{"compound": "titanium tantalum carbide (TiTaC2)", "space_group": "R-3m", "method": "DFT-PBEsol", "unit-cell parameter a [Å]": 3.098, "lattice parameter c [Å]": 15.12, "ρ [g/cm3]": 10.02, "mean nearest-neighbour distance [Å]": 2.182}
{"compound": "rock salt lead(II) telluride", "space_group": "Fm-3m", "method": "GW (G0W0 from PBE)", "calculated E_gap [eV]": 1.2, "measured": "band gap = 0.29 eV (powder, diffuse reflectance)"}
{"compound": "Hf2CN", "space_group": "Cm", "method": "DFT-PBE", "ΔEf [eV per atom]": -1.2}
{"compound": "Tl3Br2I", "space_group": "P-6m2", "system": "+1% uniaxial strain along [0001], other dimensions held", "method": "DFT-PBEsol", "strain-induced change in total energy [meV per atom]": 0.129, "uniaxial tensile stress (negative in compression) [GPa]": 0.362}